Gd2Zn6Ge3 (P-62m): calculated and measured properties

Volume
- calculated, r2SCAN: 17.98 Å³/atom
- calculated, PBE+U: 18.58 Å³/atom
- calculated, PBE: 18.53 Å³/atom
- experiment: 18.29 Å³/atom (diffraction)

Lattice constant a
- calculated, PBE+U: 7.624 Å
- calculated, PBEsol: 7.493 Å
- experiment: 7.594 Å (X-ray powder diffraction)

Lattice constant c
- calculated, PBEsol: 3.982 Å
- calculated, PBE+U: 4.059 Å
- experiment: 4.029 Å (X-ray powder diffraction)